First-principles data

Calculations on bromellite (beryllium oxide) (-1% uniaxial strain parallel to [11-20]) with DD-r2SCANH yield a calculated lowest direct band-gap energy E<sub>dir</sub> of 11.58 eV. In the lab, unstrained BeO (wurtzite, P63mc) shows a band gap of 10.6 eV.
Calculations on Al<sub>6</sub>P<sub>5</sub>As (Pmm2) (fixed Ga<sub>6</sub>P<sub>5</sub>As cell) with DFT (r2SCAN) yield a calculated lowest direct band-gap energy E<sub>dir</sub> of 1.737 eV.
With r2SCAN0, we obtain for TiAuIn (F-43m) ((001) biaxial strain, ε<sub>∥</sub> = +3%, ε<sub>⊥</sub> = 0) a calculated lowest direct band-gap energy E<sub>dir</sub> of 1.744 eV.
With r2SCAN+SOC, we obtain for PbCdO<sub>2</sub> (Pnma) (P = 8 GPa) a calculated lowest direct band-gap energy E<sub>dir</sub> of 1.611 eV.
With TPSS, we obtain for AgAlGeO<sub>4</sub> (I-4) a calculated lowest direct band-gap energy E<sub>dir</sub> of 2.092 eV.
With evGW@r2SCAN, we obtain for ordered Zn<sub>0.2</sub>Cd<sub>0.8</sub>S<sub>0.2</sub>Se<sub>0.8</sub> (Imm2) ([100]–[010] shear strain: +4.5%) a calculated lowest direct band-gap energy E<sub>dir</sub> of 1.716 eV.
Calculations on SrSnS<sub>2</sub> (R-3m) (fixed SrPbS<sub>2</sub> cell) with DFT (LDA) yield a calculated lowest direct band-gap energy E<sub>dir</sub> of 1.208 eV.
With DFT-PBEsol, we obtain for La<sub>3</sub>YB<sub>4</sub>S<sub>12</sub> (Pm) a calculated lowest direct band-gap energy E<sub>dir</sub> of 1.528 eV.
With hybrid DFT (HSE06), we obtain for GaAlBAs3 (P3m1) (at 10 GPa) a calculated lowest direct band-gap energy E<sub>dir</sub> of 1.384 eV.
Calculations on zinc-blende ZnO (+2.4% uniaxial strain parallel to [001]) with DFT (LDA) yield a calculated lowest direct band-gap energy E<sub>dir</sub> of 0.668 eV. When unstrained ZnO (zinc blende, F-43m) is measured, the band gap is 3.27 eV.
With DD-RSH-CAM, we obtain for MgPbTi<sub>2</sub>O<sub>6</sub> (Pmm2) a calculated lowest direct band-gap energy E<sub>dir</sub> of 5.497 eV.
Calculations on HfZr<sub>2</sub>SnO<sub>8</sub> (P-42m) with hybrid DFT (HSE06) yield a calculated lowest direct band-gap energy E<sub>dir</sub> of 5.627 eV.
Calculations on Pb<sub>3</sub>SeO<sub>4</sub>I<sub>2</sub> (Amm2) with r2SCAN+rVV10 yield a calculated lowest direct band-gap energy E<sub>dir</sub> of 1.967 eV.
With DD-RSH-CAM, we obtain for CsKAg2ZrS4 (P2) (+2.4% biaxial strain in the (010) plane) a calculated lowest direct band-gap energy E<sub>dir</sub> of 4.438 eV.
Calculations on CuAlSTe (Cc) (+2% biaxial strain in the (001) plane) with hybrid DFT (HSE06) yield a calculated lowest direct band-gap energy E<sub>dir</sub> of 2.405 eV.
With hybrid DFT (HSE06), we obtain for RbNaZnS<sub>2</sub> (C2/c) a calculated lowest direct band-gap energy E<sub>dir</sub> of 3.460 eV.
Calculations on GaAlB2N4 (Cm) (-1.6% biaxial strain in the (100) plane) with hybrid DFT (HSE06) yield a calculated lowest direct band-gap energy E<sub>dir</sub> of 5.442 eV.
Calculations on Sr2P2O7 (C2/m) (+1.12% shear strain between [001] and [010]) with hybrid DFT (HSE06) yield a calculated lowest direct band-gap energy E<sub>dir</sub> of 7.018 eV.
With DFT (r2SCAN), we obtain for ordered In<sub>0.5</sub>Ga<sub>0.5</sub>P<sub>0.5</sub>As<sub>0.5</sub> (P3m1) (fixed InAlPAs cell) a calculated lowest direct band-gap energy E<sub>dir</sub> of 0.697 eV.
With HSE06+D3(BJ), we obtain for ordered LaTe<sub>0.25</sub>Se<sub>0.75</sub>At (Cm) a calculated lowest direct band-gap energy E<sub>dir</sub> of 2.909 eV, a harmonic mean of the directional hole effective masses of 0.502 m_0, an arithmetic mean of the Voigt and Reuss shear moduli of 9.59 GPa, a modulus of elasticity (Hill average) of 25.80 GPa and a Poisson's ratio (Voigt–Reuss–Hill average) of 0.345.
With mBJ, we obtain for GeSi<sub>5</sub> (Imm2) a calculated lowest direct band-gap energy E<sub>dir</sub> of 1.701 eV.
Calculations on Sb2SnSe5 (P1) with optB88-vdW yield a calculated lowest direct band-gap energy E<sub>dir</sub> of 1.058 eV.
With GW (G₀W₀@r2SCAN), we obtain for Ba<sub>2</sub>AuO<sub>2</sub>I (R-3m) a calculated lowest direct band-gap energy E<sub>dir</sub> of 3.442 eV.
With hybrid DFT (HSE06), we obtain for NaInSnO<sub>4</sub> (I-4) a calculated lowest direct band-gap energy E<sub>dir</sub> of 3.497 eV.
Calculations on ZnPbF<sub>6</sub> (R-3) (ε = +3% along [1-100], all other strain components zero) with PBE0+SOC yield a calculated lowest direct band-gap energy E<sub>dir</sub> of 4.891 eV, a strain energy per atom of 1.619 meV per atom and a uniaxial stress (tension positive) of 1.125 GPa.
With evGW@r2SCAN, we obtain for 2H β-gallium selenide (P = 0.5 GPa) a calculated lowest direct band-gap energy E<sub>dir</sub> of 2.460 eV. In experiments on GaSe (P63/mmc) at ambient pressure, the smallest direct gap is 1.97 eV (powder, diffuse reflectance).
Calculations on Rb<sub>2</sub>K<sub>3</sub>AgO<sub>2</sub>Te (Pmm2) ((100) biaxial strain, ε<sub>∥</sub> = +3%, ε<sub>⊥</sub> = 0) with hybrid DFT (HSE06) yield a calculated lowest direct band-gap energy E<sub>dir</sub> of 2.517 eV.
With hybrid DFT (HSE06), we obtain for Cs<sub>2</sub>KBr<sub>3</sub> (P-3m1) a calculated lowest direct band-gap energy E<sub>dir</sub> of 5.404 eV.
Calculations on Ga<sub>2</sub>AlPSb<sub>2</sub> (Imm2) with OFR2 yield a calculated lowest direct band-gap energy E<sub>dir</sub> of 0.405 eV.
With AM05, we obtain for Sr<sub>2</sub>PdO<sub>4</sub> (Cmmm) a calculated lowest direct band-gap energy E<sub>dir</sub> of 0.815 eV.
Calculations on AgBSiO<sub>4</sub> (I-4) with r2SCAN+rVV10 yield a calculated lowest direct band-gap energy E<sub>dir</sub> of 3.357 eV.
Calculations on scandium(III) sulfide (C2/m) (-0.75% uniaxial strain parallel to [010]) with DD-r2SCANH yield a calculated lowest direct band-gap energy E<sub>dir</sub> of 2.511 eV. In experiments on unstrained Sc2S3 (Fddd), the band gap is 2.53 eV (powder, diffuse reflection spectroscopy).